Crystal, Symmetry, Case, Functional, Remark, Result, measured
xenon tetrafluoride, "I4/m, no. 87", -, PET-MAD-S 1.6+D3(BJ) (machine-learned potential), -, atomic volume 15.4 Å3/atom, -
Bi4STe5, Cm, -, MACE-MPA-0+D3(BJ) (machine-learned potential), -, atomic volume 32.6 Å3/atom, -
CrIr3Rh2, Amm2, -, MACE-MPA-0 (machine-learned potential), without LO-TO splitting, highest phonon wavenumber at q = 0 (without LO–TO splitting) 259 cm-1, -
CeYAg₄In₂, "P4/mmm, no. 123", -, GGA-PBEsol, doubtful, net magnetization 0.09 μ_B/atom, -
CaHgPH, R-3m, -, AM05, -, computed E_g (direct) 0.743 eV, -
RuCo₂CuAl₄, "R3̄m, no. 166", -, r²SCAN, -, atomic volume 12.2 Å3/atom, -
scheelite-type strontium molybdate, -, 12 GPa, HSE06+BSE, -, binding energy E_bind of the lowest momentum-direct exciton 1.455 eV; lowest bright exciton energy 4.108 eV; real part of the complex refractive index at 589 nm with excitonic effects 2.045, SrMoO4 (I41/a) at ambient pressure: refractive index = 1.91 (at 589 nm)
sigma-phase Ta₂Al, -, "+2.4% (001) biaxial strain, out-of-plane dimension fixed", SevenNet-0 (machine-learned potential), -, "strain energy per atom 22.91 meV/atom; average in-plane normal stress (+ tensile, − compressive) 8.437 GPa", -
CoMn₇, "Fm3̄m, no. 225", -, HSE, not the ground state; doubtful, Poisson's ratio (Voigt–Reuss–Hill average) 0.282; longitudinal sound speed in the polycrystalline material 7.546 km/s; v_t (polycrystal) 4.160 km/s; Debye temperature Θ_D from the average sound velocity 636.6 K, -
C₆H₄Te₄, "P2₁/c, no. 14", -, M08-HX, -, computed band gap 3.45 eV, -
coronene, "P2₁/c, no. 14", 3 GPa, r2SCAN+D3(BJ), -, computed E_g (direct) 2.483 eV, "C24H12 (P21/c): optical gap = 2.8 eV (film, 100 nm, electron energy-loss spectroscopy)"
In₂AlGa₂P₄As, "Cm, no. 8", uniaxial [100] strain of -2.4%, PET-OMat-S (machine-learned potential), -, atomic volume 23.1 Å3/atom, -